Within DFT-LDA, lutetium orthotantalate in Pc is found to have a volume of 11.6 Å³/atom. In the lab, LuTaO4 (P2/c) shows a volume of 11.92 Å³/atom (diffraction). Within GGA-PBEsol, BaSr2Si6N2O12 in P-3 is found to have a volume of 13.0 Å³/atom. Within PBE+D3(BJ), AgCuI2 in P2_1/m is found to have a volume of 27.6 Å³/atom. HfTiO4 in P-421m was studied in GGA-PBE, where its volume equals 11.7 Å³/atom. tin(IV) oxide in P3_121 was studied in r²SCAN, where its volume equals 16.7 Å³/atom. Experiment gives SnO2 (P42/mnm) a volume of 11.91 Å³/atom (diffraction). Within WC, Ba4SeS7 in P1 is found to have a volume of 29.0 Å³/atom. Within MACE-MPA-0 (machine-learned potential), orthorhombic-I hafnium(IV) oxide in Pbca is found to have a volume of 11.7 Å³/atom. Experimentally, it has a volume of 11.04 Å³/atom (diffraction). Mg3ZnCd2S3Se3 in P31m was studied in GGA-PBEsol, where its volume equals 24.3 Å³/atom. Within rigid-ion Morse (force field), ordered Ba0.5Sr0.5O in P4/mmm is found to have a volume of 19.0 Å³/atom. ordered NiGe0.5Si0.5 in P2_1 was studied in MACE-MPA-0 (machine-learned potential), where its volume equals 12.1 Å³/atom. cubic barium metastannate was studied in MACE-MPA-0 (machine-learned potential), where its volume equals 14.6 Å³/atom. In experiments on it, the volume is 13.87 Å³/atom (diffraction). ordered Sn0.25Si0.25Ge0.5 in Cm was studied in RPBE, where its volume equals 26.7 Å³/atom. Within PBE+D3(BJ), Bi2SbAsS4I4 in Pm is found to have a volume of 28.9 Å³/atom. In4Sb3As in P-43m was studied in PET-OMat-S (machine-learned potential), where its volume equals 34.8 Å³/atom. Within PBE+D3(BJ), Mo3SnTe8 in Pm is found to have a volume of 25.3 Å³/atom. Cd3S2Se in Cm was studied in SevenNet-l3i5 (machine-learned potential), where its volume equals 27.4 Å³/atom. ordered ZnSe0.5S0.5 in P-4m2 was studied in DFT-LDA, where its volume equals 20.2 Å³/atom. Within r²SCAN, Nb2Ti2CN3 in I4/mmm is found to have a volume of 10.3 Å³/atom. Ge2Hf3SiN8 in Pm was studied in PET-OMAD-S (machine-learned potential), where its volume equals 14.0 Å³/atom. Within SevenNet-l3i5 (machine-learned potential), TaW2 in Fmmm is found to have a volume of 16.8 Å³/atom. LaYV2O8 in I-4m2 was studied in PET-OMat-S+D3(BJ) (machine-learned potential), where its volume equals 14.4 Å³/atom. ordered Hf0.5Ti0.5Si in P2_1/m was studied in PET-OMat-S (machine-learned potential), where its volume equals 16.1 Å³/atom. Within GGA-PBEsol, β-Sn3N4 in P63/m is found to have a volume of 16.5 Å³/atom. Within GGA-PBEsol, ordered In0.5Al0.5As0.5Sb0.5 in Pmm2 is found to have a volume of 28.5 Å³/atom.